Simulation summary

When MgZn3O4 (P3m1) (-0.5% biaxial strain in the (0001) plane) is calculated with DFT (PBE) (remark: without LO-TO splitting), the highest optical phonon frequency at Γ is 576 cm⁻¹.
When Ni2PF (P3m1) is calculated with DFT (PBEsol), the ΔE_f is -0.6 eV atom⁻¹.
We ran HSE06@PBE on palmierite-type Ba3Nb2O8 (R-3m) (+4.5% uniaxial strain along [1-100]) and found that its theoretical E_gap is 6.0 eV.
When Sc2AlN3 (Immm) is calculated with GW (G0W0@PBE), the theoretical E_gap is 1.5 eV.
When Re4As6S3 (R3m) (+2% uniaxial strain along [11-20], other dimensions held) is calculated with DFT (PBEsol) (remark: doubtful), the DOS near E_F (about ±0.4 eV) is 0.110 states/eV per atom.
When V4Hf2C5 (R-3m) is calculated with DFT (PBEsol), the theoretical E_gap is 0.0 eV.
We ran PET-OMAD-S (machine-learned potential) on NbTa5C6 (P-3m1) (remark: without LO-TO splitting) and found that its highest optical phonon frequency at Γ is 695 cm⁻¹.
When Cs2SiF6 (cesium silicofluoride) (Fm-3m) is calculated with DFT (PBE), the volume per atom is 21 A^3/atom. In the lab, it shows a volume of 19.52 Å³/atom (diffraction).